Computed values

compound & space group & system & method & remark & result & measured \\
\hline
CrSiTe3 & R-3 & - & r²SCAN+rVV10 & - & D_calc 5.51 g/cm³; energy above the lowest-energy combination of other phases -51 meV per atom; cohesive energy Ec 3.54 eV atom⁻¹ & density 5.621 g/cm³ (hexagonal, calculated from X-ray cell) \\
Sn7MoO16 & P-1 & - & r2SCAN & - & heat of formation -1.77 eV atom⁻¹ & - \\
alpha-SrSiO3 & C2/c & - & r²SCAN, intrinsic part, bands filled at 300 K & - & intrinsic spin Hall conductivity calculated with r²SCAN 1 ħ/e S/cm; SHC for spin along the spin-current direction (r2SCAN) 0 ħ/e S/cm & - \\
AgGe2Te3 (103) surface & Immm & - & the study of adsorption in BEEF-vdW (on RPBE's structures) & - & Bayesian error estimate σ for the adsorption energy of oxygen (BEEF-vdW) 0.22 eV & - \\
ordered Hf0.75Zr0.25N & P63/mmc & interstitial chlorine (Cl_{i}) & r2SCAN & with one N atom pushed out of its site, with the framework broken & binding energy Eb of one inserted Cl atom -6.13 eV & - \\
ZnCa2Ba2 & I4/mmm & - & r²SCAN+rVV10 & - & heat of formation -0.07 eV atom⁻¹ & - \\
Au8TaO32As7 & C2 & - & r2SCAN & - & D_calc 6.16 g/cm³; energy above the lowest-energy combination of other phases 34 meV per atom; cohesive energy Ec 3.91 eV atom⁻¹ & - \\
Sr2CuGeSi2 & Fmmm & - & r2SCAN & - & bulk modulus B 64 GPa & - \\
antifluorite K2O & - & - & r2SCAN & - & volume 21.5 Å^3/atom & volume 22.22 Å³/atom (diffraction) \\
Mn3Ni2O8 (0001) surface & R-3m & - & r²SCAN+U & - & valence band maximum below the vacuum level 5.49 eV & - \\
LaBi3Te6 & R3m & - & HSE06 & - & magnetic moment 0.00 Bohr magnetons per atom & - \\
SnZn7Y16S32 (111) surface & P-43m & - & r2SCAN & - & surface energy σ 0.71 J/m^2 & - \\
YAg4Ga3(SO4)8 & C2/m & - & r²SCANh & - & calculated band gap Eg 4.43 eV & - \\
β-BaB4O7 (001) surface & - & - & r2SCAN & - & surface energy σ 0.85 J/m^2 & - \\
ZnBa2TeO6 (111) surface & Fm-3m & - & r2SCAN & may be polar & surface energy σ 1.48 J/m^2 & - \\
In2RhBa & Cmcm & - & r2SCAN & - & magnetic moment 0.00 Bohr magnetons per atom & - \\
orthorhombic MoGe2 & - & single zinc impurity atom & r2SCAN & - & solution energy of Zn on the Ge site 0.80 eV; Ge-site substitutional solution enthalpy of Zn at solute saturation 0.85 eV; relaxation volume of Zn on the Ge site -0.4 Å³ & - \\
BiCo8O16P3F4 & P1 & - & r²SCAN+U, without spin-orbit coupling, averaged at 300 K, over all directions & - & average effective mass of holes 14.28 m0 & - \\
BiMoO4 & Pna21 & (010) surface & r2SCAN & - & work function 4.59 eV & - \\
Sn2ZnCdCu4S8 & P-42m & - & HSE06 with spin-orbit coupling where it matters, at 300 K & - & hole density-of-states effective mass (HSE06) 1.55 m0 & - \\
Sm2Se3O9 & P-1 & - & r2SCAN & - & heat of formation -2.02 eV atom⁻¹ & Sm2Se3O9 (phase not stated): formation enthalpy -2921 kJ/mol (298 K, decomposition equilibrium temperature dependence) \\
ZnCuKTe2 (102) surface & I-4m2 & - & r²SCAN+rVV10 & - & surface energy σ 0.35 J/m^2 & - \\
SnHg2Se4 & I-4 & neutral selenium-site vacancy (V_{Se}), selenium chemical potential at its upper limit & r²SCAN+rVV10 & - & defect formation enthalpy ΔHf 1.46 eV & - \\
Ga7SbSe20 & Cm & gap: HSE06, wavelength: 589, thickness: 500 & an independent-particle absorption spectrum (r²SCAN, shifted to HSE06's gap) & - & calculated optical absorption edge minus bandgap 0.27 eV; refractive index at 589 nm 4.29; Δn at 589 nm 1.737 & - \\